NiPt₂Fe (I4̄m2, #119), (100) face, 7.4 Å slab by DFT-LDA => electronic density of states near the Fermi level (within about 0.2 eV) 1.268 states/eV per atom, degree of spin polarisation around E_F -44.99 %, maximum local spin moment 3.048 μB
RaI₃Br (P1, #1) by PET-MAD-S 1.6 (machine-learned potential) => bulk elastic modulus 10 GPa
IrRuMgGe (F4̄3m, #216), (110) face, 6.4 Å slab by MS1 (remark: doubtful: it includes the strain energy of another functional's geometry) => E_surf 1.9 J/m²
SnTi₂ (P6₃/mmc, #194), bismuth replacing titanium (Bi_{Ti}) (11-fold site), 1 of 24 replaced by DFT (r2SCAN) => electronic density of states near the Fermi level (within about 0.4 eV) 0.839 states/eV per atom
BaMg2S3 (Immm), (010) surface, 5.2 Å film by GAM => ionization energy 5.4 eV
In5P2As3 (I-4m2), (100) surface, 8.5 Å film by DFT-LDA => EA 4.3 eV
MoB (Pnma, #62) by SCAN+rVV10 => cell volume per atom 10 A^3/atom; vs experiment: MoB (I41/amd): volume = 10.23 Å³/atom (diffraction)
AgAu₅Sb (P4/mmm, #123) by OFR2 => electronic density of states near the Fermi level (within about 0.4 eV) 0.401 states/eV per atom
InMgCa (P6̄2m, #189) by DFT (r2SCAN) => cell parameter a 8.041 Å, unit cell dimension c 4.406 Å, density ρ 3.618 g cm⁻³, nearest-neighbor distance averaged over all atoms 3.096 Å, minimum nearest-neighbour distance 2.965 Å
CoTi₄Zr (P4/mmm, #123), tungsten replacing zirconium (W_{Zr}), 1 of 4 replaced by BEEF-vdW => electronic density of states near the Fermi level (within about 0.4 eV) 1.196 states/eV per atom, total spin magnetic moment of the cell 0.002 μB, maximum local spin moment 0.001 μB
AlGa₃As₃Sb (R3m, #160), (112̄0) face, 6.1 Å slab by DFT (PBEsol) => ionization energy 5.0 eV
Ca2AgCu2 (C2/c) by DFT (r2SCAN) => calculated electronic band gap 0.0 eV
Al₂ZnBa (R3̄m, #166) by DFT (PBEsol) => calculated electronic band gap 0.0 eV
HgZnCu₄Ge₂Se₆Te₂ (Amm2, #38) by DFT (PBEsol) => cell volume per atom 23 A^3/atom
LaAg2Al2 (I4/mmm), Zn substituting for Ag, 1 in 10 by DFT (PBEsol) => electronic density of states near the Fermi level (within about 0.4 eV) 0.605 states/eV per atom
Co2Pd7Ni5 (P3m1) by AM05 => electronic density of states near the Fermi level (within about 0.4 eV) 1.450 states/eV per atom, degree of spin polarisation around E_F -59.93 %, maximum local spin moment 1.964 μB
VTeI (P2₁/m, #11), ultrathin sheet, layer count 2 by PBEsol+SOC => net magnetic moment μ 0.7 Bohr magnetons per atom
TaVO₄ (C2/m, #12), neutral fluorine in an interstitial position (Fᵢ), 36 atoms per supercell by DFT (r2SCAN) => calculated electronic gap between occupied and empty levels 0.248 eV
Ga₃NiSr (I4mm, #107) by BEEF-vdW => electronic density of states near the Fermi level (within about 0.4 eV) 0.503 states/eV per atom
Al₁₂Ni (Im3̄, #204), (001) face, 11.2 Å slab by r²SCAN+rVV10 => E_surf 1.2 J/m²
Sn₆AuPd₃ (R3̄m, #166) by hybrid DFT (HSE06) (remark: doubtful: it includes the strain energy of another functional's geometry) => formation energy -0.4 eV per atom
Ti4TaRu (C2/m), (010) surface, 11.1 Å film by MACE-MPA-0 (machine-learned potential) => E_surf 1.9 J/m²
CuUPO (P4/nmm, #129), (100) face, 7.4 Å slab by DFT (r2SCAN) => electronic density of states near the Fermi level (within about 0.2 eV) 0.295 states/eV per atom, degree of spin polarisation around E_F 80.16 %, maximum local spin moment 2.109 μB
BaPdGe3 (I4mm), (100) surface, 9.1 Å film by DFT (r2SCAN) => E_surf 0.7 J/m²
Al₆Fe₅ (C2/m, #12), ruthenium replacing iron (Ru_{Fe}) (8-fold site), 1 of 15 replaced by DFT (r2SCAN) (remark: doubtful: it relaxed to a cell whose proportions differ from the given one's by over 8%) => electronic density of states near the Fermi level (within about 0.4 eV) 0.478 states/eV per atom, degree of spin polarisation around E_F -35.84 %, total spin magnetic moment of the cell 26.99 μB, maximum local spin moment 2.445 μB
beta-GaCo, indium replacing gallium (In_{Ga}), 1 of 16 replaced by DFT (r2SCAN) => substitution energy E_sub 1.3 eV
Cu₂LaSb₂Se₂O₄ (I4/mmm, #139), gold replacing copper (Au_{Cu}), 1 of 8 replaced by SOGGA => electronic density of states near the Fermi level (within about 0.4 eV) 0.264 states/eV per atom
Ni₂Sc₃Mg (P4/mmm, #123) by DFT (r2SCAN) => electronic density of states near the Fermi level (within about 0.2 eV) 0.672 states/eV per atom
Mg5Au3 (I4/mcm), (100) surface, 10.6 Å film by DFT (r2SCAN) => electronic density of states near the Fermi level (within about 0.2 eV) 0.372 states/eV per atom
ordered InSe₀.₇₅S₀.₂₅ (P2/m, #10) by DFT-LDA (remark: doubtful: it includes the strain energy of another functional's geometry) => formation energy -0.5 eV per atom
In2MnHfTiS6 (C2) by DFT (r2SCAN) => maximum local spin moment 4.333 μB, energy relative to the composition-weighted average of In₂MnHf₂S₆ and In₂MnTi₂S₆ in their C2/m forms 3.977 meV/atom
CoFe₃ (P4/nmm, #129), neutral cobalt monovacancy (V_{Co}), 32 atoms per supercell by r²SCAN+rVV10 => electronic density of states near the Fermi level (within about 0.4 eV) 0.453 states/eV per atom, degree of spin polarisation around E_F -42.42 %, total spin magnetic moment of the cell 78.21 μB, maximum local spin moment 2.992 μB